Computed values

Ga$_2$Al$_5$As$_4$Bi$_3$ [R3m], in the unit cell of Ga$_2$Al$_5$P$_4$Bi$_3$ / optB88-vdW / average DOS within approximately ±0.4 eV of the Fermi level 0.064 states/eV per atom
Al5P2AsSb2 [Imm2], at 3 GPa / r2SCAN (remark: doubtful) / electron effective mass 0.31 m0
cubic double perovskite Ba$_2$MgWO$_6$ / PET-OMAD-S+D3(BJ) (machine-learned potential) / isotropic shear modulus μ (Hill approximation) 86.30 GPa / VRH Young's modulus 214.5 GPa / Poisson's ratio from the Hill-averaged bulk and shear moduli 0.243 / longitudinal wave speed c$_L$ in a polycrystal 5.841 km/s / shear sound speed (polycrystalline) 3.404 km/s / elastic Debye temperature θ$_D$ 479.3 K
LiHg2TlTe4 [Ama2] / PBEsol / V/N 34 Å3/atom
TiVCr$_2$N$_4$ [Pmmm], at 4 GPa / r2SCAN / computed E$_g$ 0.0 eV
CdBe$_2$HgTe$_4$ [I$\bar{4}$2m] / PBEsol / m$_h$* (harmonic average over directions) 0.196 m0
Bi$_2$O$_2$Se [I4/mmm], uniaxially strained by +0.75% along [100] / LDA / energy relative to the unstrained structure 0.396 meV atom⁻¹ / σ (uniaxial, tension positive) 0.945 GPa
Nb$_3$Ni$_4$ [I4/mmm], biaxial ε$_∥$ = -0.75%, (110) plane / r2SCAN / lattice parameter a 3.153 Å / unit cell dimension c 19.23 Å / crystallographic density D$_x$ 8.920 g cm⁻³ / mean nearest-neighbour (NN) spacing 2.563 Å / minimum distance from Nb to its nearest neighbors 2.559 Å / maximum first-shell bond length around niobium 3.153 Å
wurtzite HgSe / PET-MAD-S 1.6 (machine-learned potential) / formation energy per atom -0.3 eV atom⁻¹ [experimental value: HgSe (sphalerite, F-43m): formation enthalpy = -58.6 kJ/mol, or -0.304 eV/atom]
TbPtSb [F-43m] / PBEsol / formation energy per atom -1.2 eV atom⁻¹
MnCo$_5$ [Cmmm] / PET-OMat-S (machine-learned potential) (remark: without LO-TO splitting) / top zone-centre optical mode 274 cm-1
Ba$_2$CdF$_6$ [I4/mmm] / r2SCAN / formation energy per atom -3.6 eV atom⁻¹
Fe2Ga2O5 [P-3m1], spins ferromagnetic / r2SCAN / computed E$_g$ 0.0 eV
PdAl$_3$Bi$_3$ [I4mm] / r2SCAN / crystallographic density D$_x$ 8.558 g cm⁻³ / mean nearest-neighbour (NN) spacing 2.853 Å / lattice parameter a 3.419 Å / unit cell dimension c 27.02 Å / mean radius of the first coordination shell around the aluminum site 2.917 Å
CrAsS4, sheet / PBEsol / vacuum work function 5.8 eV
ZrCoGe$_2$ [P4/nmm] / SevenNet-0 (machine-learned potential) / bulk modulus B$_0$ 100 GPa
Tl$_2$NbO$_3$F [I4mm] / BLYP / m$_h$* (harmonic average over directions) 1.748 m0
CsSe3 [P-1], +0.8% uniaxial strain along [001] / PBE0 / computed direct band gap 2.539 eV
Y2Ru2O7 [Fd-3m], -1.5% uniaxial strain along [001], other dimensions held / PBEsol / average DOS within approximately ±0.4 eV of the Fermi level 0.687 states/eV per atom / spin polarisation near the Fermi level -13.54 % / maximum atom-resolved spin moment 0.212 Bohr magnetons [experimental value: unstrained Y2Ru2O7 (cubic pyrochlore, Fd-3m): ordered moment = 1.36 μB (for Ru, neutron powder diffraction)]
Al$_5$GaN$_5$As [P1], biaxial ε$_∥$ = +2.4%, (001) plane / r²SCAN+D3(BJ)-ATM / electron effective mass 0.25 m0
BaGe$_3$O$_4$ [P$\bar{6}$2c], biaxial ε$_∥$ = +0.8%, (10$\bar{1}$0) plane / WC / computed direct band gap 2.093 eV
C$_6$H$_9$N$_3$Se$_2$ [P2$_1$] / HSE06+D3(BJ) / computed E$_g$ 1.8 eV
Rb$_2$FeF$_5$ [P4/mmm] / DD-r²SCANH / maximum atom-resolved spin moment 4.467 Bohr magnetons [experimental value: Rb2FeF5 (Pnma): ordered moment = 3.5 μB (for Fe, extrapolated to 0 K)]
gray As [R$\bar{3}$m] / r²SCAN+rVV10 / V/N 22 Å3/atom [experimental value: volume = 21.30 Å³/atom (4 K, diffraction)]